Computed values

Ag2LiScCl6 (Fm-3m) / PBE / calculated energy band gap: 1.6 eV
YSc3InN5 (No. 8), -1.5% biaxial strain in the (010) plane / PBEsol / calculated energy band gap: 0.6 eV
TiO2 (Pnma), +3% biaxial strain in the (001) plane / PBE / calculated energy band gap: 2.6 eV [expt.: unstrained TiO2 (anatase, I41/amd): band gap 3.26 eV]
GeTiO4 (No. 216) / r2SCAN0 / calculated energy band gap: 7.3 eV
IrV2RuO6 (R3) / r2SCAN / calculated energy band gap: 0.0 eV
LiCuIBr (No. 156) / HSE06 / calculated energy band gap: 3.3 eV
Pb2SiC (No. 25) / rev-vdW-DF2 / calculated energy band gap: 0.0 eV
Na2TaNbO6 (Fm-3m) / revTPSS / calculated energy band gap: 2.0 eV
WMo3Se8 (Pmm2), +1.5% biaxial strain in the (010) plane / rev-vdW-DF2 / calculated energy band gap: 0.8 eV
P2S3 (No. 62) / HSE06@PBE / calculated energy band gap: 1.2 eV
GaIn2BN4 (No. 6) / RPBE / calculated energy band gap: 0.5 eV
MoSeS (No. 164), +1.6% biaxial strain in the (0001) plane, other dimensions held / LDA / calculated energy band gap: 0.3 eV [expt.: MoSeS (P3m1): optical gap 1.78 eV (film, 1 layer, 0 K, photoluminescence of the neutral exciton)]
LiAgCl2 (No. 166), -1.6% uniaxial strain along [1-100] / PBEsol / calculated energy band gap: 2.4 eV
ZnSiO3 (No. 72), -1.5% biaxial strain in the (001) plane / vdW-DF-C09 / calculated energy band gap: 3.4 eV
Cd6TeS2Se3 (No. 5) / PBE0@PBE / calculated energy band gap: 2.1 eV
α-Cr2O3 / LDA+U / calculated energy band gap: 3.6 eV [expt.: band gap 3.4 eV]
spinel CdCr2S4 (Fd-3m) / HSEsol / calculated energy band gap: 1.8 eV [expt.: optical gap 1.6 eV (spinel, 298 K)]
Sn2GeSi3N8 (No. 6), -1% biaxial strain in the (010) plane / PBE0@PBE / calculated energy band gap: 4.0 eV
MoS2, two-dimensional structure, +3% uniaxial strain along a shortest lattice vector, other dimensions held / GFN1-xTB (tight binding) / calculated energy band gap: 1.0 eV
Se (No. 152) / LDA+SOC (remark: doubtful: the gap is so narrow that the bands may be crossed or inverted) / calculated energy band gap: 0.1 eV [expt.: Se (hexagonal, P3121): band gap 1.74 eV (300 K, direct)]
ordered Hf0.5Zr0.5S2 (No. 115) / WC / calculated energy band gap: 0.7 eV
GaBAs2 (No. 160), +2% biaxial strain in the (10-10) plane / PBEsol / calculated energy band gap: 0.0 eV
CdMnTe2 (No. 160), at 1.5 GPa / PBEsol (remark: doubtful: the gap is so narrow that the bands may be crossed or inverted) / calculated energy band gap: 0.0 eV [expt.: CdMnTe2 (alloy, F-43m) at ambient pressure: band gap 2.2 eV (293 K, optical absorption edge)]
PbGeC2 (No. 115), +2% uniaxial strain along [110] / HSE06@PBE / calculated energy band gap: 1.0 eV
TiSiC2 (P-4m2) / GW (G0W0@PBE) / calculated energy band gap: 1.2 eV
LaPd2Si2 (I4/mmm) / LAK / calculated energy band gap: 0.0 eV [expt.: band gap 0 eV (a metal, no gap)]
Mg2Cd3Hg3S8 (No. 16), on the lattice of Mg2Cd3Hg3Se8 / PBE / calculated energy band gap: 0.6 eV
ScN (P63/mmc), +0.75% biaxial strain in the (0001) plane / PBE0 / calculated energy band gap: 2.1 eV [expt.: unstrained ScN (Fm-3m): band gap 0.9 eV]
SnO2 (No. 15) / HSE06 / calculated energy band gap: 2.6 eV [expt.: SnO2 (rutile, P42/mnm): band gap 3.7 eV]
VTi3Si2Ge2 (No. 6), +2.4% biaxial strain in the (010) plane, other dimensions held / PBE / calculated energy band gap: 0.0 eV
rock-salt HgO (Fm-3m) / PBE / calculated energy band gap: 0.0 eV [expt.: HgO (montroydite, Pnma): band gap 1.9 eV]
MgZn4S4Se (No. 160), +4.5% uniaxial strain along [0001], other dimensions held / PBEsol / calculated energy band gap: 1.0 eV